{"compound": "Nb6PdPt", "space_group": "Pm-3", "method": "revTPSS", "formation energy per atom [eV per atom]": -0.3}
{"compound": "Sb4SSeTe4", "space_group": "Cm", "method": "LDA", "remark": "doubtful: it includes the strain energy of another functional's geometry", "formation energy per atom [eV per atom]": -0.1}
{"compound": "NiAgCu6", "space_group": "P2/m", "method": "HSE", "formation energy per atom [eV per atom]": 0.1}
{"compound": "CaMgW4O10", "space_group": "Amm2", "method": "GGA-PBEsol", "D(E) averaged from about 0.4 eV below to about 0.4 eV above E_F [states/eV per atom]": 0.452}
{"compound": "Ba3Ag3AuIn2", "space_group": "Cm", "system": "+1% biaxial strain in the (100) plane", "method": "r²SCAN", "largest Ag–ligand distance in the first coordination shell [Å]": 3.604, "out-of-plane strain normal to (100) [%]": -0.959}
{"compound": "Hf3MnPd12", "space_group": "P4/mmm", "system": "+4.5% shear strain between [001] and [110]", "method": "MACE-MPA-0 (machine-learned potential)", "energy relative to the unstrained structure [meV per atom]": 10.48, "τ [GPa]": 4.652}
{"compound": "Sb2Se2Te", "space_group": "R-3m", "system": "+2% uniaxial strain along [11-20], other dimensions held", "method": "DD-RSH-CAM+SOC", "calculated E_g (direct) [eV]": 0.567}
{"compound": "Pb2Cd2BeSe5", "space_group": "Cm", "method": "HSE", "avg. NN distance at the Be site (4 neighbors) [Å]": 2.290}
{"compound": "C20H18", "space_group": "C2", "method": "B1WC", "calculated bandgap energy [eV]": 4.0}
{"compound": "Cs2PbClI3", "space_group": "Immm", "method": "GGA-PBEsol", "harmonic average of the effective mass of holes over crystal directions [m₀]": 0.271}
{"compound": "Pb2BiInS5", "space_group": "Cmc21", "method": "HSE", "calculated bandgap energy [eV]": 2.1}
{"compound": "C4H8Cl2N8Zn", "space_group": "P21/c", "system": "at 1.5 GPa", "method": "LDA", "effective mass of electrons [m₀]": 2.45}
{"compound": "PtPdSi", "space_group": "Amm2", "system": "+3% uniaxial strain along [100], other dimensions held", "method": "r²SCAN", "average nearest-neighbor distance [Å]": 2.445, "minimum first-shell distance around Pt [Å]": 2.393, "largest Pt–ligand distance in the first coordination shell [Å]": 2.970}
{"compound": "silver selenide", "space_group": "Pn-3m", "method": "PET-OMAD-S (machine-learned potential)", "mean atomic volume [Å^3/atom]": 29, "experiment": "Ag2Se (P212121): volume 19.80 Å³/atom (diffraction)"}
{"compound": "arsenic trichloride", "space_group": "R-3", "system": "at 6 GPa", "method": "rev-vdW-DF2", "calculated E_g (direct) [eV]": 2.885}
{"compound": "Sc4AuHgC2", "space_group": "P-6m2", "method": "PET-OMAD-S (machine-learned potential)", "formation energy per atom [eV per atom]": -0.6}
{"compound": "V2NbGa2", "space_group": "P4/mbm", "system": "-0.8% uniaxial strain along [110]", "method": "HSE", "mean atomic volume [Å^3/atom]": 15}
{"compound": "CH3SiNO", "space_group": "Pnma", "system": "at 6 GPa", "method": "HSE06+D3(BJ)", "calculated E_g (direct) [eV]": 6.593}
{"compound": "Y3Pd4As4", "space_group": "Immm", "system": "on the lattice of Y3Co4As4", "method": "HISS", "D(E) averaged from about 0.4 eV below to about 0.4 eV above E_F [states/eV per atom]": 0.257}
{"compound": "LuBiC3N6", "space_group": "R3", "method": "GGA-PBEsol", "absorption edge at α = 10 μm⁻¹ [eV]": 2.803, "optical reflectance for 589 nm light [%]": 20.32, "RI at 589 nm": 2.642, "optical extinction coefficient at a wavelength of 589 nm": 0.000, "RI at 193 nm": 1.746, "optical extinction coefficient at a wavelength of 193 nm": 1.056}
{"compound": "Cu2ZnI4", "space_group": "Fmm2", "method": "r²SCAN", "harmonic average of the effective mass of holes over crystal directions [m₀]": 0.693}
{"compound": "Y6Ir4AgAu", "space_group": "I4/mmm", "method": "r²SCAN", "lowest Γ-point phonon frequency excluding acoustic modes (imaginary reported as negative) [1/cm]": 49.65}
{"compound": "Ta4SnC2Se", "space_group": "P-6m2", "system": "+3% uniaxial strain along [1-100], other dimensions held", "method": "r²SCAN", "average nearest-neighbor distance [Å]": 2.375, "minimum first-shell distance around C [Å]": 2.199, "largest C–ligand distance in the first coordination shell [Å]": 2.246}
{"compound": "NbAu3", "space_group": "Pmmn", "method": "optB88-vdW", "formation energy per atom [eV per atom]": -0.1}
{"compound": "Hf7SiC2N2", "space_group": "Pmm2", "method": "HSE", "D(E) averaged from about 0.4 eV below to about 0.4 eV above E_F [states/eV per atom]": 0.337}
{"compound": "SbAlO3", "space_group": "R3m", "method": "rSCAN", "mean atomic volume [Å^3/atom]": 11}
{"compound": "Ba5V5O14", "space_group": "P-3m1", "system": "+1.5% biaxial strain in the (0001) plane", "method": "r²SCAN", "mean atomic volume [Å^3/atom]": 15}
{"compound": "WMo2CrC4", "space_group": "Imm2", "system": "Imm2 order with 44% unlike pairs", "method": "MACE-MPA-0 (machine-learned potential)", "mean atomic volume [Å^3/atom]": 10}
{"compound": "CdO", "space_group": "Pm-3m", "method": "optPBE-vdW", "calculated bandgap energy [eV]": 0.0, "experiment": "CdO (rocksalt, Fm-3m): band gap 0.84 eV (300 K, indirect)"}
{"compound": "Ru4Si3Ge", "space_group": "R3", "system": "-1.2% uniaxial strain along [1-100]", "method": "HSE", "cell parameter along the c axis [Å]": 8.266, "density [g/cc]": 8.906, "average nearest-neighbor distance [Å]": 2.377, "minimum first-shell distance around Ge [Å]": 2.410, "largest Ge–ligand distance in the first coordination shell [Å]": 2.963, "strain averaged over the two transverse directions [%]": 0.327}
{"compound": "TiCuAl2", "space_group": "P4/mmm", "method": "LDA", "calculated bandgap energy [eV]": 0.0}
{"compound": "CaGeSeO6", "space_group": "P312", "method": "RPA@r2SCAN", "formation energy per atom [eV per atom]": -1.8}